Simulation summary

Q: What does TPSS give for Ta2CrIr in P4/mmm (at 4 GPa)?
A: The D(E) averaged from about 0.2 eV below to about 0.2 eV above EF is 0.673 states/eV per atom and the average band velocity magnitude at EF is 3.880 10⁵ m/s.

Task: estimate the AM05 result for Au5In in P-62m.
Answer: calculated bandgap energy 0.0 eV

Task: estimate the DFT (PBEsol) result for YAuSTe in R-3m.
Answer: elastic constant C13 51.41 GPa, elastic constant C33 101.9 GPa, elastic constant C44 11.91 GPa, νH 0.410, speed of sound (longitudinal, polycrystalline) 3.426 km/s and S-wave velocity of the polycrystalline material 1.336 km/s

Task: estimate the MACE-MPA-0 (machine-learned potential) result for fluorite-type NiSi2 (+1% uniaxial strain along [110]).
Answer: V/N 14 Å³/atom
Experimentally, unstrained NiSi2 (Fm-3m) has a volume of 13.17 Å³/atom (diffraction).

Task: estimate the DFT (PBEsol) result for CsCl-type RhMg.
Answer: V/N 15 Å³/atom
In the lab, RhMg (Pm-3m) shows a volume of 14.88 Å³/atom (diffraction).

Q: What does AM05 give for IrNiSn4 in P4/mmm?
A: The V/N is 20 Å³/atom.

Task: estimate the DFT (PBEsol) result for Cs2ScO6Cl in Fm-3m.
Answer: E_form -0.8 eV atom⁻¹

Q: What does PBEsol+DMFT give for Mn2WCo3Pt3Ni3 in P-1?
A: The max. long-lived d moment (PM state) is 3.718 μB and the largest instantaneous d-shell magnetic moment is 3.850 μB.

Q: What does r2SCAN meta-GGA give for ordered MgS0.2Se0.8 in Immm (remark: without LO-TO splitting)?
A: The highest Γ-point phonon frequency is 320 cm^-1.

Task: estimate the HLE16 result for Ca4BiSe2I in I4/mmm.
Answer: harmonic mean of the directional hole effective masses 0.542 m₀

Task: estimate the PET-OMat-S (machine-learned potential) result for Pb5S2Te3 in C2/m.
Answer: V/N 32 Å³/atom

Task: estimate the PET-OMat-S (machine-learned potential) result for ScTiN in P-6m2.
Answer: bulk modulus B0 116 GPa

Q: What does HSE06 hybrid DFT give for Hf2RuRh in Fm-3m?
A: The V/N is 17 Å³/atom.

Q: What does DFT (PBEsol) give for V2TaNbC4 in Pmmm?
A: The D(E) averaged from about 0.2 eV below to about 0.2 eV above EF is 0.501 states/eV per atom, the isotropic shear modulus μ (Hill approximation) is 218.8 GPa, the isotropic Young's modulus in the Voigt–Reuss–Hill (VRH) scheme is 534.5 GPa, the νH is 0.222, the speed of sound (longitudinal, polycrystalline) is 8.342 km/s and the S-wave velocity of the polycrystalline material is 4.989 km/s.

Q: What does HSE06 hybrid DFT give for wakefieldite (YVO4)?
A: The E_form is -3.2 eV atom⁻¹.

Q: What does DD-r2SCANH give for K2SrGeCl6 in R3?
A: The calculated bandgap energy is 6.5 eV.

Q: What does PBEsol+SOC give for Bi2CrInO6 in R3?
A: The maximum spin magnetic moment on a single atom is 2.737 μB and the max. abs. orbital moment on a single atom is 0.047 μB.

Q: What does PET-MAD-S 1.6 (machine-learned potential) give for stannite Cu2ZnGeS4?
A: The V/N is 19 Å³/atom.

Task: estimate the r2SCAN meta-GGA result for Ir2TiAl4 in R-3m.
Answer: V/N 15 Å³/atom

Q: What does r2SCAN meta-GGA give for Cu2ZnSiSe2Te2 in C2?
A: The E_form is -0.3 eV atom⁻¹.

Task: estimate the r2SCAN+rVV10 result for Sc2SeP in P63/mmc.
Answer: D(E) averaged from about 0.2 eV below to about 0.2 eV above EF 0.454 states/eV per atom

Q: What does PET-OMAD-S (machine-learned potential) give for Ba2NaIn in Fm-3m?
A: The E_form is -0.2 eV atom⁻¹.

Q: What does DFT (PBEsol) give for CsLiMgTe2 in I-4m2?
A: The static dielectric constant κ is 9.

Q: What does SevenNet-0 (machine-learned potential) give for W3Ti in Pmm2?
A: The V/N is 16 Å³/atom.